Calculated properties

We ran DFT (r2SCAN) on RbKH<sub>4</sub>N<sub>2</sub> (Pm) (+1.5% uniaxial strain along [100], other dimensions held) and found that its electron band mass is 0.44 m_0.
We ran DFT (r2SCAN) on ZrTiSn2S8 (C2/m) (-2.4% biaxial strain in the (001) plane) and found that its atomic volume is 22.1 A^3/atom.
When rock-salt HfC (Fm-3m) (-1.6% biaxial strain in the (001) plane) is calculated with PET-OMat-S (machine-learned potential), the atomic volume is 12.2 A^3/atom.
We ran PET-MAD-S 1.6 (machine-learned potential) on Ag<sub>2</sub>CuSn (Pmm2) (at 15 GPa) and found that its atomic volume is 15.3 A^3/atom.
When Hg7SeSTe5 (Cm) (-0.75% biaxial strain in the (001) plane) is calculated with Stillinger-Weber (force field), the energy relative to the unstrained structure is 0.777 meV/atom and the mean in-plane stress (negative in compression) is -0.531 GPa.
When ordered Sn<sub>0.25</sub>Ge<sub>0.75</sub> (P6<sub>3</sub>mc) (+1% biaxial strain in the (0001) plane) is calculated with DFT (r2SCAN) (remark: without LO-TO splitting), the maximum zone-center phonon frequency (no LO-TO splitting) is 259 cm-1.
When TiSiC<sub>2</sub> (P3m1) (-2.4% uniaxial strain along [1-100]) is calculated with DFT (PBE), the atomic volume is 11.7 A^3/atom.
When Li<sub>3</sub>CrAl<sub>2</sub>O<sub>6</sub> (P2<sub>1</sub>/c) is calculated with PBE+U, the atomic volume is 10.5 A^3/atom.
We ran DFT (PBEsol) on KCdI<sub>3</sub> (Pm-3m) (at 4 GPa) and found that its minimum optical phonon frequency ω<sub>min</sub> at the Γ point (imaginary modes negative) is -30.32 cm-1.
When zinc-blende Si<sub>0.5</sub>Sn<sub>0.5</sub> is calculated with PET-OMat-S (machine-learned potential), the atomic volume is 28.0 A^3/atom.
When Zn<sub>3</sub>O<sub>2</sub>S (Imm2) (at 6 GPa) is calculated with DFT (PBEsol) (remark: doubtful), the harmonic average of the effective mass of holes over crystal directions is 0.297 m_0.
We ran MACE-MPA-0 (machine-learned potential) on Cr3SnO8 (C2/m) and found that its atomic volume is 10.7 A^3/atom.
When Si<sub>3</sub>C (R3m) is calculated with PET-OMAD-S (machine-learned potential), the minimum optical phonon frequency ω<sub>min</sub> at the Γ point (imaginary modes negative) is 170.0 cm-1.
When Al<sub>5</sub>GaAs<sub>6</sub> (P31m) is calculated with PET-MAD-S 1.6 (machine-learned potential), the E<sub>form</sub> is -0.58 eV atom⁻¹.
We ran DFT (PBE) on ZrNbN<sub>2</sub> (P4/mmm) (-2.4% biaxial strain in the (110) plane) and found that its near-Fermi-level density of states (DOS, window half-width ≈ 0.2 eV) is 0.424 states/eV per atom, its mean carrier speed at the Fermi energy is 8.409 10⁵ m/s, its energy relative to the unstrained structure is 28.41 meV/atom and its mean in-plane stress (negative in compression) is -17.95 GPa.
We ran SevenNet-0 (machine-learned potential) on HfTaWN<sub>3</sub> (Imm2) (remark: doubtful: it relaxed to a cell whose proportions differ from the given one's by over 8%) and found that its atomic volume is 10.9 A^3/atom.
We ran DFT (r2SCAN) on LaAlO3 (R3m) (on the lattice of InAlO3) and found that its calculated min. direct gap is 2.201 eV. Experimentally, unstrained LaAlO3 (perovskite, R-3c) has a band gap of 5.6 eV.
When SnSi<sub>3</sub>CGe<sub>3</sub> (Cm) (-1.2% uniaxial strain along [001]) is calculated with DFT (PBE), the calculated bandgap is 0.00 eV.
We ran PET-MAD-S 1.6 (machine-learned potential) on NaSrP (P-62m) (+1% biaxial strain in the (0001) plane, other dimensions held) (remark: without LO-TO splitting) and found that its maximum zone-center phonon frequency (no LO-TO splitting) is 248 cm-1.
When BaSrZr<sub>2</sub>O<sub>6</sub> (Fm-3m) is calculated with SevenNet-0 (machine-learned potential), the atomic volume is 15.1 A^3/atom.
When Y<sub>2</sub>GaInN<sub>4</sub> (R3m) (on the lattice of Y2ScInN4) is calculated with DFT (PBEsol), the minimum optical phonon frequency ω<sub>min</sub> at the Γ point (imaginary modes negative) is -105.3 cm-1.
We ran vdW-DF-cx on TaHfSe<sub>4</sub> (P-6m2) and found that its E<sub>form</sub> is -0.98 eV atom⁻¹.
We ran WC on CuO (P4<sub>2</sub>/mmc) (on the lattice of AgO) and found that its near-Fermi-level density of states (DOS, window half-width ≈ 0.2 eV) is 0.624 states/eV per atom and its mean carrier speed at the Fermi energy is 2.729 10⁵ m/s.
When Pt (Fm-3m) is calculated with DFT (PBEsol), the single-crystal elastic constant C44 is 77.62 GPa, the Poisson's ratio ν<sub>H</sub> in the Hill approximation is 0.395, the speed of sound (longitudinal, polycrystalline) is 4.184 km/s, the polycrystalline shear wave velocity is 1.743 km/s and the θ<sub>D</sub>^el is 238.0 K. Experimentally, it has a C44 of 77 GPa (extrapolated to 0 K), a Poisson's ratio of 0.377 (293 K), a longitudinal speed of sound of 4.08 km/s (ultrasonic), a transverse speed of sound of 1.67 km/s (polycrystal, 293 K) and a Debye temperature of 240 K (fcc).
When ordered AlSe<sub>0.5</sub>S<sub>0.5</sub> (Pmn2<sub>1</sub>) is calculated with SevenNet-0 (machine-learned potential) (remark: doubtful: it relaxed to a cell whose proportions differ from the given one's by over 8%), the Hill-averaged shear modulus G<sub>H</sub> is 11.26 GPa, the Young's modulus E in the Hill approximation is 28.09 GPa, the Poisson's ratio ν<sub>H</sub> in the Hill approximation is 0.247, the speed of sound (longitudinal, polycrystalline) is 3.502 km/s, the polycrystalline shear wave velocity is 2.030 km/s and the θ<sub>D</sub>^el is 229.2 K.
When Ni<sub>2</sub>InSb (Pmma) is calculated with DFT (PBEsol), the calculated bandgap is 0.00 eV.
We ran DFT (PBEsol) on Sr2HfZrO6 (P4/mmm) (on the lattice of Ba2HfZrO6) and found that its ⟨d<sub>NN</sub>⟩ is 2.249 Å and its mean distance d<sub>avg</sub> of the 12 nearest atoms from the Sr site is 2.945 Å.
When InGaAlP<sub>3</sub> (P3m1) is calculated with PET-OMat-S (machine-learned potential) (remark: without LO-TO splitting), the maximum zone-center phonon frequency (no LO-TO splitting) is 423 cm-1.
We ran DFT (PBEsol) on MoRu (P4/mmm) (remark: without LO-TO splitting) and found that its maximum zone-center phonon frequency (no LO-TO splitting) is 214 cm-1.
When CaAl2HfO6 (P4/mmm) is calculated with DFT (PBEsol), the ρ<sub>calc</sub> is 6.340 g cm⁻³, the ⟨d<sub>NN</sub>⟩ is 1.960 Å, the lattice parameter a is 3.631 Å, the cell parameter along the c axis is 7.319 Å and the mean distance d<sub>avg</sub> of the 12 nearest atoms from the Ca site is 2.683 Å.
We ran DFT (PBE) on Mn<sub>2</sub>RhGa (P4/mmm) (remark: doubtful: it includes the strain energy of another functional's geometry) and found that its E<sub>form</sub> is -0.13 eV atom⁻¹.
When In<sub>2</sub>Ga<sub>2</sub>AlN<sub>5</sub> (I-4m2) is calculated with hybrid DFT (HSE06), the calculated min. direct gap is 1.985 eV.